{"formula": "C54 RuAl2", "case": "uniaxially strained by +3.6% along [010]", "xc": "PBEsol", "volume [Å³ per atom]": 14.0}
{"formula": "cubic Fe2Al3Si", "sg": "No. 227", "xc": "BEEF-vdW", "volume [Å³ per atom]": 12.9}
{"formula": "HfVS3Te", "sg": "P3m1", "xc": "rev-vdW-DF2", "volume [Å³ per atom]": 21.9}
{"formula": "tetragonal TaRu5CoAl5", "sg": "No. 119", "xc": "r2SCAN", "volume [Å³ per atom]": 13.4}
{"formula": "Ge", "sg": "P43212", "experimental value": "volume 20.45 Å³/atom (diffraction)", "xc": "r2SCAN", "volume [Å³ per atom]": 20.9}
{"formula": "rhombohedral LaTlS2", "sg": "No. 166", "case": "P2/m ordering, 50% unlike pairs", "xc": "PBEsol", "volume [Å³ per atom]": 28.0}
{"formula": "Hf2Zr2CN3", "sg": "R-3m", "xc": "rev-vdW-DF2", "volume [Å³ per atom]": 12.0}
{"formula": "tetragonal ordered MgSn0.5Ge0.5P2", "sg": "No. 82", "xc": "MACE-MPA-0 (machine-learned potential)", "volume [Å³ per atom]": 23.8}
{"formula": "Au3Cu2", "sg": "P-3m1", "case": "+2.4% uniaxial strain along [11-20]", "xc": "MACE-MPA-0 (machine-learned potential)", "volume [Å³ per atom]": 17.1}
{"formula": "Fe3Pd5", "sg": "P4/mmm", "case": "-1.6% uniaxial strain along [100]", "xc": "MEAM (force field)", "volume [Å³ per atom]": 13.9}
{"formula": "rhombohedral BiPTe3", "sg": "No. 160", "xc": "HSE06+D3", "volume [Å³ per atom]": 29.3}
{"formula": "CdZn4SeTe4", "sg": "Imm2", "xc": "r2SCAN", "volume [Å³ per atom]": 28.6}
{"formula": "tetragonal Nd2MnReSn2", "sg": "No. 115", "case": "3 GPa", "xc": "MACE-MPA-0 (machine-learned potential)", "volume [Å³ per atom]": 23.1}
{"formula": "triclinic C4H5N3O5", "sg": "No. 2", "case": "-2.4% biaxial strain parallel to (001)", "experimental value": "unstrained C4H5N3O5 (P-1): volume 9.84 Å³/atom (170 K, diffraction)", "xc": "HSE06+D3(BJ)", "volume [Å³ per atom]": 9.8}
{"formula": "Tl2NbBr6", "sg": "C2/m", "xc": "MACE-MPA-0 (machine-learned potential)", "volume [Å³ per atom]": 35.1}
{"formula": "BeHg3Te4", "sg": "I-42m", "xc": "LDA", "volume [Å³ per atom]": 29.7}